manganese(II) telluride (MnTe) [P6_3/mmc] by DFT (r2SCAN) → calculated smallest direct gap 1.330 eV; vs observed: MnTe (NiAs type, P63/mmc): smallest direct gap = 1.3 eV (approximate)
sodium lithium selenide (NaLiSe2) [P6_3/mmc] by r2SCAN+D4 → calculated smallest direct gap 0.850 eV
GeSnO4 [Cmmm], uniaxial strain ε = +1.5% along [010] by LDA (VWN) → calculated smallest direct gap 0.815 eV
beta-tetraphosphorus pentasulfide, +3.6% shear deformation between [100] and [010] by PBEsol+D3(BJ) → calculated smallest direct gap 2.205 eV
tin hafnium oxide (SnHfO3) [R-3], (0001)-plane biaxial strain: +3% by DFT (LDA) → calculated smallest direct gap 3.192 eV
tantala (Ta2O5) [Cmmm], +2% (100) biaxial strain, out-of-plane dimension fixed by HSE06@PBE → calculated smallest direct gap 4.410 eV; vs observed: unstrained Ta2O5 (Amm2): band gap = 4.0 eV (powder, diffuse reflectance)
AlB7N8 [Imm2] by DFT (LDA) → calculated smallest direct gap 2.909 eV
Zr2PtSe6, sheet, on the lattice of HfZr2Se6 by BLYP → calculated smallest direct gap 1.105 eV